(0 1 0)-oriented nickel monosilicide surface in Pmmn, film thickness 11.4 Å / DFT (r2SCAN) / calculated band gap: 0.0 eV; vs measured: bulk NiSi (Pnma): band gap 0 eV (a metal, no gap)
Mg3ZnF8 in C2/m / DFT (PBEsol) / formation energy: -3.3 eV/atom
ZrTiGe2Si2 in C2, (100) surface, 4.4 Å film / DFT (PBEsol) / mean distance to the nearest neighbour: 2.490 Å / distance between the film's outermost nuclei: 4.165 Å / shortest distance between two atoms: 2.411 Å
rock-salt CaS in Fm-3m / PET-MAD-S 1.6+D3(BJ) (machine-learned potential) / shear modulus (Hill average): 42.71 GPa / Young's modulus (Hill average): 104.3 GPa / elastic constant C11: 142.3 GPa / elastic constant C12: 22.52 GPa / elastic constant C44: 33.96 GPa / Poisson's ratio (Hill average): 0.222
Ti$_{3}$NbSi$_{8}$ in Cm / SCAN / density of states within about 0.4 eV of the Fermi level: 0.318 states/eV per atom
SnGe2S3Se3 in P31m, sheet, 1 layer / PET-MAD-S 1.6+D3(BJ) (machine-learned potential) / cleavage energy: 0.3 J/m2
InSc$_{4}$GaN$_{6}$ in Cmmm / DFT (r2SCAN) (remark: doubtful) / hole mass (harmonic mean over directions): 0.506 m_e
Hf$_{2}$ZrNbO$_{8}$ in C222 / DFT (r2SCAN) / density of states within about 0.4 eV of the Fermi level: 0.314 states/eV per atom
(11$\bar{2}$0)-oriented wurtzite cadmium telluride surface, film thickness 11.7 Å / PBE0@PBE / ionization energy: 6.2 eV; vs measured: CdTe (F-43m): ionisation energy 5.8 eV
alpha-Ta2C in P-3m1, (10-10) surface, 13.5 Å film / DFT (PBEsol) (remark: doubtful: it includes the strain energy of another functional's geometry) / surface energy: 3.9 J/m2
B27 titanium monosilicide, neutral $\mathrm{v_{Ti}}$ defect, periodic cell with 32 atoms / DFT (PBEsol) / mean outward shift of the defect site's first shell of neighbours: -0.096 Å / largest shift of a host atom: 0.135 Å
Zn5SSe3Te in Imm2 / Stillinger-Weber (force field) / lowest optical phonon at the zone centre (negative if imaginary): 56.62 cm⁻¹
(0 1 0)-oriented W$_{3}$Mo surface in Cmmm, film thickness 4.5 Å / EAM (force field) / surface energy: 2.5 J/m2
AlB$_{2}$N$_{2}$P in Imm2 / MACE-MPA-0 (machine-learned potential) / lowest optical phonon at the zone centre (negative if imaginary): 160.3 cm⁻¹
In$_{5}$Ga$_{2}$P$_{7}$ in Cm, neutral $\mathrm{v_{In}}$ defect (site 3 of 3), 28-atom host supercell, chemical potentials taken from the elemental phases / PET-OMat-S (machine-learned potential) / formation energy: 3.9 eV
(0001)-oriented lutetium oxyfluoride surface in R$\bar{3}$m, film thickness 18.6 Å / DFT (r2SCAN) / ionization energy: 6.8 eV
Ta$_{2}$VS$_{6}$, freestanding sheet / DFT (r2SCAN) (remark: doubtful) / electron affinity: 5.9 eV
GeSi3 in R3m, (11-20) surface, 3.9 Å film, hydrogen-capped / DFT (PBEsol) / ionization energy: 5.0 eV
VSeTe in P$\bar{3}$m1, freestanding sheet, 3L / DFT (LDA) / largest spin moment on one atom: 1.076 μB
Sc2CaSnO6 in R3, Zn substituting for Sc (site 1 of 2), 1 in 8 / DFT (PBE) / net spin moment of the cell: 0.999 μB / largest spin moment on one atom: 0.114 μB
Ru$_{3}$Ir in Pm$\bar{3}$m / PET-OMAD-S (machine-learned potential) / bulk modulus: 330 GPa
(11$\bar{2}$0)-oriented SnGe$_{2}$SeTe$_{2}$ surface in P3m1, film thickness 8.4 Å / DFT (PBE) (remark: doubtful: it includes the strain energy of another functional's geometry) / surface energy: 0.3 J/m2
Rb2ClI in P4/mmm, (110) surface, 14.6 Å film / DFT (PBEsol) / electron affinity: 1.6 eV
(1 0 0)-oriented Fe$_{3}$CoNi$_{3}$ surface in Imm2, film thickness 4.9 Å / DFT (PBEsol) / surface energy: 2.7 J/m2
ruthenium ditelluride, slab model of the (010) surface, approximately 13 Å thick, with Se on the outermost Te sites / DFT (PBEsol) / calculated smallest direct gap: 0.473 eV
Cd2HgSeTe2 in P3m1 / HSEsol / calculated smallest direct gap: 0.583 eV
(11$\bar{2}$0)-oriented SnGeSeTe surface in R3m, film thickness 4.2 Å / DFT (PBEsol) / electron affinity: 3.9 eV
cubic silver oxide in Pn$\bar{3}$m / PET-OMat-S+D3(BJ) (machine-learned potential) / volume: 18 Å³/atom; vs measured: volume 17.98 Å³/atom (diffraction)
beta-Ga2O3 in C2/m, (100) surface, 17.7 Å film / HSE06@PBE / electron affinity: 4.1 eV; vs measured: electron affinity 4 eV (single crystal, (100) face, photoemission spectroscopy)
Hf$_{5}$Nb$_{3}$N$_{8}$ in P2/m, neutral $\mathrm{v_{Nb}}$ defect (site 1 of 2), 32-atom host supercell, chemical potentials taken from the elemental phases / revPBE (remark: doubtful: it includes the strain energy of another functional's geometry) / formation energy: 0.3 eV
Ru2Pt2NiAl5 in P4mm, (110) surface, 8.7 Å film / DFT (r2SCAN) / work function: 4.8 eV
yttrium oxyiodide in P4/nmm / HSE03 / calculated band gap: 4.2 eV